{"formula": "AlB2-type NbB2", "sg": "P6/mmm", "case": "+2% uniaxial strain along [11-20], other dimensions held", "expt.": "unstrained NbB2 (P6/mmm): electron–phonon coupling constant = 0.36 (polycrystal, by McMillan's formula, McMillan formula from calorimetric Tc and Debye temperature)", "xc": "DFT-PBEsol", "lowest optical phonon at the zone centre (negative if imaginary) [cm⁻¹]": 405.7, "electron-phonon coupling constant λ": 0.702, "electrons' mean free path at 300 K [nm]": 7.325}
{"formula": "wurtzite ZnS", "case": "-0.8% biaxial strain in the (0001) plane", "xc": "DFT-PBE", "energy relative to the unstrained cell [meV/atom]": 1.187, "mean in-plane stress, positive in tension [GPa]": -1.162}
{"formula": "TaGaN2", "sg": "P3m1", "xc": "DFT-PBEsol", "elastic Debye temperature [K]": 391.7}
{"formula": "BaSr3O4", "sg": "Pm-3m", "xc": "PET-OMAD-S (machine-learned potential)", "volume [Å³ per atom]": 18.0}
{"formula": "Ni3Ti2S2", "sg": "R-3m", "xc": "PET-OMat-S (machine-learned potential)", "shear modulus (Hill average) [GPa]": 50.55, "Young's modulus (Hill average) [GPa]": 134.4, "elastic constant C11 [GPa]": 181.6, "elastic constant C12 [GPa]": 86.87, "elastic constant C13 [GPa]": 102.0, "elastic constant C33 [GPa]": 259.3}
{"formula": "zinc-blende ZnSe", "sg": "F-43m", "case": "at 0.5 GPa", "expt.": "ZnSe (F-43m) at ambient pressure: band gap = 2.69 eV (direct)", "xc": "PBE+D3(BJ)", "theoretical smallest direct gap [eV]": 1.313}
{"formula": "NaTl-type LiZn", "sg": "Fd-3m", "xc": "DFT-PBEsol", "electron-phonon coupling constant λ": 0.422, "electrons' mean free path at 300 K [nm]": 11.91}
{"formula": "LaAuSb2", "sg": "P4/nmm", "expt.": "volume = 25.66 Å³/atom (diffraction)", "xc": "DFT-PBEsol", "volume [Å³ per atom]": 25.3}
{"formula": "O3-NaScO2", "sg": "R-3m", "xc": "GW (G0W0 from PBE)", "theoretical smallest direct gap [eV]": 6.915}
{"formula": "theta-TaN", "sg": "P-6m2", "case": "at 6 GPa", "xc": "DFT-PBEsol", "density of states within about 0.2 eV of the Fermi level [states/eV per atom]": 0.035}
{"formula": "rock-salt LiCl", "xc": "DFT-PBEsol", "highest zone-centre vibration of the computed cell [cm⁻¹]": 245.5}
{"formula": "wurtzite CdS", "sg": "P63mc", "expt.": "bulk modulus = 62 GPa (wurtzite, 298 K)", "xc": "PBE+D3(BJ)", "bulk modulus [GPa]": 58}
{"formula": "Ru2P", "sg": "Fm-3m", "expt.": "Ru2P (Pnma): volume = 13.09 Å³/atom (diffraction)", "xc": "DFT-PBEsol", "volume [Å³ per atom]": 13.8}
{"formula": "B2NP", "sg": "P3m1", "xc": "GFN1-xTB (tight binding)", "transverse speed of sound in a polycrystal [km/s]": 7.519, "elastic Debye temperature [K]": 1188}
{"formula": "LiI", "sg": "Fm-3m", "case": "+1.5% biaxial strain in the (001) plane, other dimensions held", "xc": "DFT-PBEsol", "energy relative to the unstrained cell [meV/atom]": 1.694, "mean in-plane stress, positive in tension [GPa]": 0.750}
{"formula": "BaGe", "sg": "Cmcm", "expt.": "volume = 32.45 Å³/atom (diffraction)", "xc": "DFT-r2SCAN", "volume [Å³ per atom]": 33.1}